Relaxed structures from a DFT study of P on O's site in NbO2 (I41/a)

They can include metastable forms and reference structures, such as a clean host or a free molecule. Learned potentials proposed many of the starting structures, and made any amorphous part.

A periodic cell (Nb32O63P, charge -1), relaxed in r2SCAN with forces of up to 0.15 eV/Å left:
96
Lattice="-6.8629 -6.8629 -2.9952 -6.8629 6.8629 -2.9952 0 0 -11.981" pbc="T T T"
O -11.93 0.149 -16.475
O -9.856 1.95 -15.227
O -7.052 -5.186 -15.05
O -10.556 -1.921 -15.01
O -6.672 5.206 -14.875
Nb -8.649 -1.844 -14.808
O -7.284 1.641 -14.731
O -5.001 -3.613 -13.646
O -5.168 0.31 -13.585
Nb -5.111 4.959 -13.594
Nb -5.067 -1.627 -13.51
P -11.251 0.39 -13.516
Nb -8.975 1.657 -13.517
O -8.577 3.73 -13.525
O -8.521 -0.298 -13.44
O -5.24 3.028 -13.424
O -8.521 -3.339 -13.316
Nb -5.351 -5.122 -12.269
Nb -1.816 -1.726 -12.166
Nb -8.425 -1.796 -12.052
O -7.323 1.721 -12.062
O -7.209 -5.207 -11.998
O -3.331 1.621 -12.031
Nb -8.393 4.999 -12.034
O -6.467 -1.711 -11.923
O -3.753 -1.699 -11.877
Nb -5.391 1.583 -11.886
O -6.443 5.157 -11.884
O -10.435 -1.8 -11.807
O -9.923 2.196 -11.806
O -5.091 -3.748 -10.707
Nb -1.746 1.581 -10.717
O -5.076 3.094 -10.655
O -1.693 -0.379 -10.465
O -8.585 -0.262 -10.509
O -11.979 0.392 -10.535
O -8.541 -3.145 -10.437
O -5.143 0.163 -10.446
Nb -8.585 1.67 -10.352
O -8.425 3.857 -10.38
Nb -5.114 -1.843 -10.218
Nb -5.106 4.985 -10.232
Nb -5.044 1.691 -9.086
Nb -5.145 -4.77 -8.962
O -6.726 -1.672 -9.025
O -10.66 -1.636 -8.997
O -3.124 1.72 -8.986
O -10.142 1.751 -9.04
O -7.063 1.822 -8.957
O -7.044 -5.063 -8.94
O -3.544 -1.751 -8.88
O -6.645 5.34 -8.942
Nb -8.697 -1.67 -8.83
O -1.697 -0.278 -7.75
Nb -8.638 1.966 -7.723
Nb -5.153 -1.693 -7.616
Nb -5.153 5.007 -7.565
O -8.618 -3.216 -7.49
O -8.624 -0.117 -7.489
O -11.969 0.326 -7.528
O -5.199 0.309 -7.516
O -8.562 3.891 -7.546
O -5.22 3.085 -7.438
Nb -12.002 -1.682 -7.28
Nb -1.761 1.715 -7.317
O -5.182 -3.656 -7.189
Nb -8.425 -1.67 -6.177
O -7.265 1.682 -6.218
Nb -5.381 -5.261 -6.062
Nb -1.824 -1.367 -6.059
O -7.287 -5.151 -6.024
O -3.732 -1.637 -5.956
O -9.867 1.712 -5.974
O -3.36 1.72 -6.047
O -6.487 5.28 -5.992
O -10.445 -1.71 -5.91
O -6.508 -1.693 -5.917
Nb -11.814 1.657 -5.905
Nb -5.331 1.663 -5.806
Nb -8.444 5.142 -5.796
Nb -1.83 1.62 -4.687
O -8.538 -3.082 -4.563
O -5.189 3.295 -4.631
O -5.136 -3.84 -4.502
O -5.197 0.11 -4.463
Nb -8.262 1.552 -4.499
O -8.325 3.593 -4.502
Nb -8.669 -5.002 -4.375
O -8.517 -0.376 -4.392
Nb -5.121 -1.86 -4.296
O -1.723 -0.331 -4.347
Nb -5.258 1.742 -3.172
O -3.576 -1.737 -3.056
O -6.626 -1.838 -2.956
O -3.237 1.758 -3.04
O -1.696 -0.169 -1.538

A periodic cell (Nb32O63P, charge +1), relaxed in r2SCAN with forces of up to 0.19 eV/Å left:
96
Lattice="-6.8629 -6.8629 -2.9952 -6.8629 6.8629 -2.9952 0 0 -11.981" pbc="T T T"
Nb -11.987 -1.655 -16.585
O -11.954 0.316 -16.471
O -9.915 1.858 -15.129
O -10.626 -1.967 -14.959
O -7.023 -5.149 -14.934
O -6.665 5.284 -14.885
Nb -8.714 -1.783 -14.814
O -7.186 1.673 -14.715
O -4.915 -3.663 -13.722
Nb -5.077 -1.726 -13.551
P -11.781 0.158 -13.591
O -5.075 0.248 -13.616
O -8.701 -0.205 -13.47
Nb -8.804 1.879 -13.547
O -5.184 3.203 -13.526
O -8.527 3.787 -13.502
O -8.631 -3.271 -13.334
Nb -5.335 1.702 -12.286
Nb -5.333 -4.969 -12.077
Nb -8.454 -1.71 -12.102
Nb -1.826 -1.661 -12.134
O -7.22 -5.051 -12.017
O -6.508 -1.693 -12.008
O -7.251 1.666 -11.996
O -3.313 1.677 -11.976
O -6.459 5.024 -11.961
O -10.54 -1.827 -11.923
O -3.767 -1.676 -11.895
O -9.939 1.936 -11.899
Nb -8.414 5.151 -11.804
O -5.207 0.337 -10.716
Nb -1.759 1.602 -10.67
O -5.134 -3.565 -10.596
O -5.159 2.791 -10.554
O -8.606 -3.069 -10.496
O -8.657 -0.356 -10.514
O -12.031 0.317 -10.536
O -8.475 3.624 -10.454
O -1.701 -0.332 -10.418
Nb -8.623 -5.003 -10.283
Nb -5.136 -1.568 -10.256
Nb -8.595 1.586 -10.342
Nb -5.211 4.67 -10.222
Nb -5.109 -4.956 -9.187
O -3.535 -1.772 -9.009
O -10.662 -1.669 -8.997
O -6.74 -1.718 -9.02
Nb -5.039 1.29 -8.972
O -10.153 1.734 -9.012
O -7.042 1.659 -8.982
O -7.092 -5.038 -8.894
O -3.153 1.635 -8.937
O -6.68 5.119 -8.865
Nb -8.713 -1.704 -8.801
Nb -5.135 -1.612 -7.66
Nb -8.617 1.894 -7.722
O -11.979 0.398 -7.583
Nb -5.161 4.907 -7.56
O -8.589 -0.149 -7.453
O -1.601 -0.138 -7.543
O -5.178 2.986 -7.495
O -8.575 3.801 -7.462
O -5.192 -3.675 -7.432
O -8.627 -3.22 -7.388
Nb -12.005 -1.597 -7.303
O -5.166 0.311 -7.234
Nb -5.339 -5.189 -6.225
O -7.238 1.725 -6.17
Nb -8.425 -1.678 -6.137
Nb -1.844 -1.668 -6.136
O -3.772 -1.751 -5.969
O -6.494 -1.722 -5.963
Nb -11.813 1.675 -6
O -3.304 1.749 -5.975
O -6.501 5.215 -5.986
O -7.242 -5.131 -5.945
O -10.458 -1.602 -5.915
O -9.861 1.646 -5.932
Nb -8.473 5.157 -5.805
Nb -5.318 1.733 -5.739
Nb -1.791 1.602 -4.602
O -5.139 -3.839 -4.523
O -8.562 -3.054 -4.545
O -5.176 0.144 -4.48
Nb -8.297 1.595 -4.487
O -5.151 3.341 -4.529
O -8.499 -0.344 -4.366
O -1.718 -0.322 -4.448
O -8.417 3.619 -4.427
Nb -8.616 -4.986 -4.328
Nb -5.154 -1.836 -4.334
O -3.591 -1.739 -3.111
Nb -5.169 1.747 -3.138
O -3.18 1.77 -2.968
O -6.646 -1.852 -2.927
O -1.707 -0.133 -1.556

A periodic cell (Nb32O63P, atomic moments summing to 0.9 μB), relaxed in r2SCAN with forces of up to 0.17 eV/Å left:
96
Lattice="-6.8629 -6.8629 -2.9952 -6.8629 6.8629 -2.9952 0 0 -11.981" pbc="T T T"
O -11.928 0.151 -16.457
O -9.857 1.926 -15.229
O -7.043 -5.185 -15.043
O -10.555 -1.919 -15.013
O -6.67 5.212 -14.875
Nb -8.648 -1.865 -14.819
O -7.281 1.645 -14.801
O -4.983 -3.617 -13.637
O -5.181 0.309 -13.587
Nb -5.113 4.967 -13.588
Nb -5.064 -1.631 -13.505
O -8.507 -0.308 -13.466
P -11.232 0.394 -13.504
Nb -8.959 1.645 -13.506
O -8.572 3.712 -13.538
O -5.247 3.031 -13.437
O -8.519 -3.331 -13.295
Nb -5.347 -5.118 -12.25
Nb -1.816 -1.73 -12.167
O -7.321 1.708 -12.088
Nb -8.397 5.004 -12.066
O -7.207 -5.212 -11.998
Nb -8.423 -1.784 -12.042
O -3.33 1.619 -12.041
O -6.463 -1.719 -11.925
O -3.751 -1.7 -11.874
Nb -5.378 1.589 -11.878
O -6.447 5.151 -11.879
O -10.436 -1.795 -11.804
O -9.914 2.203 -11.812
O -5.092 -3.751 -10.69
Nb -1.751 1.597 -10.708
O -5.065 3.102 -10.643
O -1.691 -0.371 -10.463
O -8.577 -0.249 -10.509
O -5.147 0.155 -10.452
O -11.97 0.395 -10.527
O -8.531 -3.137 -10.441
Nb -8.565 1.692 -10.362
O -8.418 3.871 -10.383
Nb -5.11 -1.846 -10.215
Nb -5.111 4.997 -10.234
Nb -5.045 1.683 -9.099
O -6.719 -1.677 -9.016
O -10.658 -1.646 -8.988
O -3.12 1.707 -8.981
O -10.115 1.753 -9.042
O -7.044 -5.059 -8.944
Nb -5.141 -4.779 -8.941
O -3.54 -1.756 -8.873
O -7.062 1.808 -8.939
O -6.64 5.357 -8.932
Nb -8.692 -1.664 -8.836
O -1.693 -0.289 -7.746
Nb -8.632 1.964 -7.708
Nb -5.146 -1.69 -7.609
Nb -5.15 5.013 -7.56
O -8.631 -3.217 -7.496
O -8.615 -0.116 -7.484
O -11.964 0.325 -7.526
O -5.196 0.311 -7.51
O -5.223 3.09 -7.455
O -8.557 3.888 -7.546
Nb -12 -1.672 -7.279
Nb -1.748 1.718 -7.329
O -5.166 -3.647 -7.176
Nb -8.423 -1.675 -6.183
O -7.24 1.698 -6.19
Nb -5.37 -5.252 -6.055
Nb -1.821 -1.364 -6.061
O -3.35 1.744 -6.096
O -7.279 -5.15 -6.037
O -9.874 1.704 -5.976
O -6.484 5.268 -5.983
O -10.449 -1.711 -5.913
O -6.506 -1.688 -5.911
O -3.732 -1.622 -5.942
Nb -11.839 1.653 -5.892
Nb -5.292 1.666 -5.829
Nb -8.446 5.141 -5.801
Nb -1.83 1.622 -4.687
O -8.536 -3.088 -4.576
O -5.194 3.28 -4.609
O -5.124 -3.836 -4.494
O -5.187 0.133 -4.474
Nb -8.322 1.54 -4.52
O -8.345 3.594 -4.508
Nb -8.652 -5.01 -4.365
O -8.521 -0.39 -4.394
Nb -5.124 -1.867 -4.297
O -1.719 -0.327 -4.348
Nb -5.211 1.736 -3.155
O -3.58 -1.728 -3.066
O -6.621 -1.843 -2.955
O -3.228 1.748 -3.017
O -1.689 -0.171 -1.541

A periodic cell (Nb32O63P, charge +3), relaxed in r2SCAN with forces of up to 0.27 eV/Å left:
96
Lattice="-6.8629 -6.8629 -2.9952 -6.8629 6.8629 -2.9952 0 0 -11.981" pbc="T T T"
Nb -11.981 -1.652 -16.611
O -11.979 0.293 -16.388
O -9.89 1.93 -15.194
O -7.041 -5.208 -14.976
O -10.58 -1.965 -15.027
Nb -8.666 -1.824 -14.833
O -7.297 1.646 -14.699
O -4.934 -3.643 -13.723
O -5.119 0.254 -13.599
Nb -5.042 -1.708 -13.489
O -8.582 -0.278 -13.45
P -11.392 0.275 -13.545
Nb -8.994 1.658 -13.508
O -5.255 3.22 -13.491
O -8.544 3.705 -13.524
O -8.558 -3.3 -13.306
Nb -5.374 1.706 -12.258
Nb -1.821 -1.71 -12.162
Nb -5.349 -4.974 -12.142
Nb -8.453 -1.753 -12.064
Nb -8.415 5.054 -12.139
O -7.212 -5.169 -11.983
O -6.496 -1.695 -11.954
O -7.302 1.723 -11.996
O -3.334 1.663 -11.99
O -6.468 5.12 -11.853
O -10.488 -1.785 -11.835
O -3.755 -1.662 -11.835
O -9.96 2.151 -11.823
O -5.256 0.365 -10.675
Nb -1.771 1.647 -10.708
O -5.156 -3.562 -10.622
O -8.591 -3.163 -10.477
O -8.636 -0.304 -10.475
O -11.99 0.36 -10.53
O -5.121 2.856 -10.523
O -1.685 -0.329 -10.419
Nb -8.604 1.604 -10.362
O -8.463 3.843 -10.43
Nb -8.633 -5.083 -10.332
Nb -5.119 4.751 -10.284
Nb -5.127 -1.552 -10.233
Nb -5.135 -4.87 -9.158
O -10.66 -1.689 -9.015
O -6.747 -1.748 -9.034
O -3.146 1.605 -8.964
O -7.059 1.748 -9.012
O -10.134 1.835 -9.01
O -6.605 5.198 -8.975
O -7.081 -5.121 -8.918
O -3.526 -1.744 -8.879
Nb -5.055 1.33 -8.945
Nb -8.72 -1.727 -8.805
Nb -8.62 1.865 -7.706
Nb -5.162 -1.613 -7.65
O -11.927 0.389 -7.599
Nb -5.164 4.923 -7.577
O -1.679 -0.328 -7.476
O -8.561 -0.152 -7.502
O -5.183 2.993 -7.492
O -8.514 3.832 -7.527
O -5.243 -3.682 -7.392
O -8.6 -3.238 -7.384
Nb -12.011 -1.598 -7.317
O -5.202 0.323 -7.235
Nb -5.346 -5.209 -6.181
O -7.232 1.718 -6.174
Nb -8.44 -1.671 -6.142
Nb -1.855 -1.654 -6.053
O -7.262 -5.17 -5.965
O -3.781 -1.75 -5.971
O -9.862 1.63 -5.953
Nb -11.816 1.657 -5.977
O -3.297 1.672 -5.99
O -6.505 5.229 -5.999
O -6.501 -1.716 -5.941
O -10.451 -1.622 -5.917
Nb -8.485 5.169 -5.821
Nb -5.315 1.735 -5.72
O -8.526 -3.069 -4.554
Nb -1.806 1.646 -4.611
O -5.165 -3.84 -4.498
O -1.695 -0.332 -4.512
O -5.203 0.151 -4.457
Nb -8.256 1.583 -4.48
O -5.12 3.337 -4.522
O -8.394 3.62 -4.519
Nb -8.651 -4.997 -4.367
O -8.509 -0.358 -4.377
Nb -5.169 -1.835 -4.326
O -3.597 -1.731 -3.136
Nb -5.246 1.753 -3.101
O -3.209 1.75 -2.995
O -6.619 -1.842 -2.91
O -6.683 5.264 -2.926
O -1.713 -0.163 -1.549

A periodic cell (Nb32O63P, charge +2, atomic moments summing to 0.9 μB), relaxed in r2SCAN with forces of up to 0.18 eV/Å left:
96
Lattice="-6.8629 -6.8629 -2.9952 -6.8629 6.8629 -2.9952 0 0 -11.981" pbc="T T T"
Nb -11.996 -1.65 -16.598
O -11.966 0.317 -16.457
O -9.915 1.827 -15.112
O -7.028 -5.146 -14.913
O -10.629 -1.951 -14.949
Nb -8.725 -1.75 -14.9
O -7.168 1.64 -14.71
O -4.894 -3.661 -13.728
P -11.816 0.163 -13.592
O -5.037 0.249 -13.605
Nb -5.048 -1.726 -13.537
O -8.719 -0.277 -13.455
Nb -8.769 1.875 -13.549
O -5.181 3.204 -13.52
O -8.549 3.777 -13.512
O -8.619 -3.182 -13.407
Nb -5.328 1.7 -12.281
Nb -5.333 -4.961 -12.086
Nb -1.829 -1.649 -12.138
O -7.231 -5.001 -12.02
O -10.555 -1.846 -11.962
Nb -8.456 -1.715 -12.028
O -6.515 -1.696 -12.029
O -7.249 1.648 -11.997
O -3.296 1.705 -11.962
O -6.474 5.013 -11.984
O -3.766 -1.669 -11.873
O -9.934 1.893 -11.911
Nb -8.423 5.144 -11.804
O -5.198 0.341 -10.71
O -5.127 -3.563 -10.6
Nb -1.754 1.604 -10.641
O -5.169 2.794 -10.554
O -8.61 -3.069 -10.497
O -8.648 -0.368 -10.518
O -12.034 0.316 -10.536
O -8.489 3.615 -10.459
O -1.703 -0.318 -10.415
Nb -8.621 -5.029 -10.276
Nb -8.598 1.603 -10.338
Nb -5.142 -1.566 -10.249
Nb -5.245 4.674 -10.234
Nb -5.105 -4.946 -9.189
O -3.54 -1.765 -9.014
O -10.664 -1.665 -9.007
O -6.746 -1.722 -9.015
Nb -5.036 1.3 -8.966
O -10.15 1.723 -9.008
O -7.042 1.652 -8.985
O -7.091 -5.033 -8.891
O -3.146 1.674 -8.945
Nb -8.717 -1.709 -8.792
O -6.695 5.115 -8.847
Nb -5.137 -1.612 -7.658
Nb -8.614 1.883 -7.717
O -1.611 -0.138 -7.558
O -11.983 0.399 -7.585
Nb -5.165 4.911 -7.562
O -5.181 2.988 -7.499
O -8.583 3.791 -7.466
O -5.175 -3.678 -7.43
O -8.63 -3.224 -7.397
O -8.582 -0.16 -7.449
Nb -12.007 -1.597 -7.31
O -5.156 0.314 -7.233
Nb -5.336 -5.192 -6.226
O -7.233 1.726 -6.164
Nb -8.432 -1.686 -6.143
Nb -1.848 -1.673 -6.135
O -6.495 -1.728 -5.963
O -3.778 -1.749 -5.966
Nb -11.809 1.672 -6
O -3.298 1.756 -5.973
O -6.509 5.201 -5.983
O -7.241 -5.12 -5.947
O -10.455 -1.611 -5.911
O -9.858 1.634 -5.925
Nb -8.486 5.148 -5.818
Nb -5.312 1.736 -5.737
Nb -1.785 1.594 -4.596
O -5.149 -3.839 -4.518
O -8.543 -3.06 -4.517
O -5.18 0.151 -4.476
Nb -8.303 1.627 -4.482
O -5.143 3.34 -4.524
O -8.49 -0.345 -4.383
O -1.723 -0.329 -4.448
O -8.415 3.618 -4.411
Nb -8.607 -5.019 -4.323
Nb -5.167 -1.837 -4.339
O -3.602 -1.739 -3.136
Nb -5.149 1.748 -3.13
O -3.165 1.778 -2.959
O -6.626 -1.822 -2.895
O -6.673 5.287 -2.913
O -1.705 -0.134 -1.584

A periodic cell (Nb32O63P, charge +5), relaxed in r2SCAN with forces of up to 0.26 eV/Å left:
96
Lattice="-6.8629 -6.8629 -2.9952 -6.8629 6.8629 -2.9952 0 0 -11.981" pbc="T T T"
Nb -12.09 -1.593 -16.67
O -11.93 0.373 -16.485
O -10.559 -1.866 -15.127
O -9.875 1.853 -15
O -7.012 -5.171 -14.922
O -7.2 1.747 -14.901
Nb -8.473 -1.732 -14.786
O -5.134 -3.655 -13.598
O -5.278 0.239 -13.574
Nb -5.54 -1.725 -13.485
O -8.674 -0.113 -13.537
P -12.136 0.09 -13.478
O -5.191 3.208 -13.549
O -8.527 3.807 -13.538
O -8.765 -3.318 -13.418
Nb -8.752 1.858 -13.28
Nb -5.253 1.738 -12.272
Nb -8.473 -1.709 -12.166
O -7.106 -4.953 -12.107
Nb -1.933 -1.648 -12.067
O -3.861 -1.651 -12.043
O -7.234 1.681 -11.998
O -3.279 1.672 -11.974
O -6.336 5.003 -11.982
Nb -5.049 -4.991 -11.876
O -10.576 -1.864 -11.875
O -10.06 1.853 -11.852
O -6.509 -1.745 -11.774
Nb -8.337 5.115 -11.801
Nb -8.444 -5 -10.658
O -5.158 0.358 -10.709
O -8.623 -0.339 -10.571
Nb -1.716 1.564 -10.635
O -12.097 0.275 -10.479
O -5.261 2.822 -10.505
O -8.451 3.583 -10.517
Nb -4.654 4.652 -10.507
O -5.102 -3.579 -10.444
O -8.565 -3.087 -10.43
O -1.642 -0.386 -10.381
Nb -8.626 1.579 -10.267
Nb -5.059 -1.551 -10.228
O -10.587 -1.607 -9.076
Nb -8.351 5.093 -9.09
Nb -5.338 -5.014 -9.02
O -6.66 -1.655 -9.005
O -3.465 -1.725 -8.958
Nb -5.094 1.334 -8.972
O -6.403 4.915 -9.048
O -7.331 -5.011 -8.896
O -7.047 1.602 -8.9
O -3.119 1.617 -8.912
O -10.151 1.728 -8.918
Nb -8.6 -1.656 -8.836
Nb -12.062 -1.578 -7.59
Nb -5.069 -1.588 -7.627
Nb -8.598 1.826 -7.627
O -8.732 -3.22 -7.484
O -12.002 0.439 -7.495
O -5.124 3.031 -7.474
O -5.194 -3.636 -7.374
O -1.463 -0.206 -7.41
O -8.569 3.781 -7.407
O -8.606 -0.172 -7.32
Nb -5.225 4.962 -7.35
O -5.134 0.341 -7.221
Nb -5.362 -5.161 -6.178
O -3.067 1.716 -6.19
O -3.579 -1.797 -6.051
Nb -8.566 -1.743 -6.096
O -7.296 -5.137 -6.019
O -6.564 -1.762 -6.014
O -10.607 -1.66 -5.97
Nb -11.833 1.773 -5.98
O -7.143 1.773 -5.969
O -6.703 5.205 -6.033
O -9.892 1.754 -5.872
Nb -5.038 1.777 -5.759
Nb -5.042 -1.787 -4.749
O -5.144 -3.809 -4.5
O -8.554 -3.102 -4.505
O -8.569 -0.332 -4.457
O -1.777 -0.331 -4.53
O -5.141 0.141 -4.489
Nb -8.345 1.598 -4.464
Nb -2.072 1.6 -4.479
O -8.572 3.704 -4.456
O -5.162 3.357 -4.43
Nb -8.552 -5.038 -4.277
O -6.514 -1.789 -3.223
Nb -5.088 1.732 -3.171
O -3.884 -1.734 -3.023
O -6.646 5.287 -3.019
Nb -1.93 -1.716 -2.838
O -3.123 1.718 -2.786
O -1.726 -0.189 -1.598

A periodic cell (Nb32O63P, charge +4, atomic moments summing to 0.9 μB), relaxed in r2SCAN with forces of up to 0.27 eV/Å left:
96
Lattice="-6.8629 -6.8629 -2.9952 -6.8629 6.8629 -2.9952 0 0 -11.981" pbc="T T T"
Nb -11.965 -1.651 -16.626
O -11.946 0.288 -16.363
O -9.852 1.91 -15.148
O -10.583 -2.025 -14.986
Nb -8.644 -2.036 -14.963
O -6.992 -5.165 -14.916
O -6.61 -1.878 -14.863
O -7.287 1.559 -14.685
Nb -8.637 -5.064 -13.686
O -4.885 -3.669 -13.716
O -5.083 0.226 -13.622
P -11.359 0.266 -13.551
Nb -5.026 -1.734 -13.495
O -8.615 -0.459 -13.46
Nb -8.952 1.532 -13.463
O -5.272 3.212 -13.493
O -8.532 3.669 -13.503
O -8.629 -3.123 -13.226
Nb -5.348 1.673 -12.273
Nb -8.431 5.119 -12.226
Nb -5.337 -4.968 -12.14
Nb -1.82 -1.748 -12.143
O -7.21 -5.133 -11.995
O -6.511 -1.683 -11.989
O -7.313 1.65 -12.003
O -3.367 1.692 -11.963
O -10.593 -1.836 -11.921
O -6.464 5.148 -11.893
Nb -8.438 -1.673 -11.833
O -3.755 -1.693 -11.831
O -9.971 2.148 -11.837
O -5.251 0.354 -10.668
O -5.213 -3.563 -10.618
O -8.565 -3.17 -10.464
O -1.694 -0.274 -10.486
O -8.721 -0.187 -10.523
O -11.984 0.358 -10.527
O -5.184 2.844 -10.513
O -8.419 3.861 -10.455
Nb -5.167 4.742 -10.374
Nb -8.586 1.816 -10.339
Nb -5.109 -1.561 -10.231
Nb -5.13 -4.883 -9.161
O -10.676 -1.665 -9.034
O -6.745 -1.664 -9.038
O -7.058 1.726 -8.966
O -10.129 1.859 -8.991
O -6.543 5.193 -8.985
O -7.079 -5.117 -8.878
Nb -8.713 -1.664 -8.913
O -3.504 -1.727 -8.878
Nb -5.052 1.328 -8.947
O -3.143 1.631 -8.927
Nb -5.149 -1.608 -7.656
Nb -8.623 1.875 -7.666
O -11.935 0.384 -7.621
O -8.608 -3.188 -7.513
O -1.638 -0.324 -7.472
O -8.572 -0.14 -7.513
O -5.185 3.018 -7.478
O -8.481 3.853 -7.528
Nb -5.176 4.939 -7.513
O -5.238 -3.669 -7.403
Nb -12.011 -1.598 -7.31
Nb -1.756 1.707 -7.316
O -5.182 0.329 -7.234
Nb -5.331 -5.191 -6.188
Nb -8.437 -1.66 -6.212
O -7.231 1.706 -6.147
O -3.757 -1.753 -5.988
O -6.501 -1.72 -5.963
Nb -1.854 -1.652 -6.022
Nb -11.831 1.624 -5.99
O -3.272 1.661 -5.968
O -6.511 5.227 -6.005
O -7.256 -5.165 -5.941
O -10.437 -1.636 -5.942
O -9.85 1.626 -5.929
Nb -8.516 5.172 -5.794
Nb -5.308 1.737 -5.713
O -8.523 -3.051 -4.692
O -5.153 -3.836 -4.5
O -1.673 -0.335 -4.535
O -5.2 0.143 -4.457
Nb -1.796 1.661 -4.548
O -5.107 3.336 -4.523
O -8.371 3.601 -4.54
O -8.494 -0.426 -4.417
Nb -8.266 1.54 -4.45
Nb -8.635 -5.007 -4.305
Nb -5.18 -1.84 -4.341
O -3.598 -1.736 -3.154
Nb -5.231 1.746 -3.093
O -3.187 1.757 -2.979
O -6.669 5.247 -2.927
O -1.706 -0.179 -1.485

A periodic cell (Nb32O63P, charge -1), relaxed in r2SCAN with forces of up to 0.27 eV/Å left:
96
Lattice="-6.8629 -6.8629 -2.9952 -6.8629 6.8629 -2.9952 0 0 -11.981" pbc="T T T"
O -12.046 0.195 -16.488
Nb -8.543 5.157 -15.172
O -7.048 -4.995 -15.01
O -10.647 -1.704 -14.978
O -10.104 1.626 -15.001
O -7.047 1.595 -14.888
Nb -8.661 -1.702 -14.816
O -6.594 5.114 -14.711
Nb -5.12 -1.607 -13.648
Nb -8.605 1.878 -13.648
Nb -5 4.969 -13.553
O -12.028 0.348 -13.495
O -5.167 3.044 -13.498
O -8.55 3.78 -13.451
O -8.606 -3.227 -13.408
O -8.604 -0.182 -13.444
O -5.141 0.314 -13.427
O -5.18 -3.607 -13.35
Nb -12.015 -1.592 -13.336
Nb -5.312 -5.17 -12.113
Nb -8.423 -1.696 -12.131
O -3.656 -1.734 -12.128
O -7.244 -5.089 -11.97
O -10.459 -1.653 -12.004
O -6.474 -1.68 -11.975
O -9.92 1.67 -11.979
O -7.241 1.661 -12.009
O -3.274 1.78 -12.037
O -6.474 5.158 -11.99
Nb -11.854 1.658 -11.795
Nb -5.31 1.685 -11.82
Nb -8.437 5.177 -11.791
Nb -1.737 1.596 -10.663
O -5.146 3.258 -10.57
O -4.958 -3.883 -10.521
O -8.742 -3.015 -10.525
Nb -5.04 -1.907 -10.475
O -1.656 -0.303 -10.481
O -5.045 0.182 -10.508
O -8.521 3.577 -10.522
O -8.637 -0.374 -10.441
O -11.969 0.127 -10.426
Nb -8.587 -4.962 -10.316
Nb -8.565 1.594 -10.313
O -3.524 -1.68 -9.226
Nb -5.008 1.722 -9.157
O -7.016 -5.016 -9.006
O -3.082 1.724 -8.972
O -6.681 5.139 -8.983
P -6.629 -1.963 -8.85
O -10.912 -1.857 -8.9
O -7.022 1.601 -8.902
O -10.103 1.653 -8.932
Nb -9.002 -1.676 -8.816
Nb -5.14 4.949 -7.728
Nb -4.732 -1.572 -7.572
Nb -8.571 1.874 -7.635
O -1.651 -0.099 -7.513
O -5.021 0.329 -7.459
O -5.183 3.033 -7.459
O -8.54 3.784 -7.466
O -4.932 -3.668 -7.419
O -8.839 -3.256 -7.352
O -8.802 -0.178 -7.43
O -12.11 0.327 -7.413
Nb -5.286 -5.185 -6.15
Nb -8.352 -1.707 -6.172
Nb -1.82 -1.685 -6.163
O -6.522 5.186 -6.197
O -10.698 -1.699 -6.071
O -7.225 -5.075 -6.001
O -6.454 -1.736 -5.981
O -7.217 1.598 -6.049
O -3.276 1.746 -6.043
O -9.963 1.782 -5.991
O -3.722 -1.804 -5.795
Nb -11.877 1.747 -5.826
Nb -5.284 1.683 -5.809
Nb -8.448 5.179 -5.806
Nb -1.734 1.642 -4.656
O -8.694 -3.011 -4.565
O -8.647 -0.383 -4.555
O -5.143 0.113 -4.564
O -8.506 3.554 -4.569
O -5.13 -3.828 -4.545
O -1.716 -0.298 -4.488
Nb -5.513 5.272 -4.471
O -5.299 3.226 -4.416
Nb -8.601 -4.978 -4.34
Nb -5.141 -1.905 -4.295
Nb -8.556 1.583 -4.336
Nb -5.027 1.631 -3.159
O -6.719 -1.765 -3.042
O -3.587 -1.739 -3.01
O -3.119 1.654 -2.957
O -1.68 -0.097 -1.538
